[RPBE] HfSnO₄ (hafnium tin oxide) in P2₁/m, monoclinic, (010) face, 3.5-Å-thick slab: conduction band minimum below the vacuum level = 4.56 eV
[DFT-PBE] Co-Pd compound Co₅Pd₂ in R-3m, rhombohedral, Ni_{Co} center (site 1 of 3), 20% Ni-doped: unit-cell parameter a = 2.612 Å, cell length c = 44.06 Å, average nearest-neighbor distance at the 12-coordinate dopant site = 2.549 Å, ΔV/V (per-atom volumes) = 0.063 %
[DFT-PBE] Al₂O₃ (aluminum oxide) in Pbcn, orthorhombic: mean atomic volume = 8.6 Å^3/atom [lab value: Al2O3 (R-3c): volume = 8.49 Å³/atom (298 K, diffraction)]
[r2SCAN+rVV10] CdI₂ (cadmium iodide) in R-3m, rhombohedral, two-dimensional crystal, 2 layers thick: conduction band minimum below the vacuum level = 3.87 eV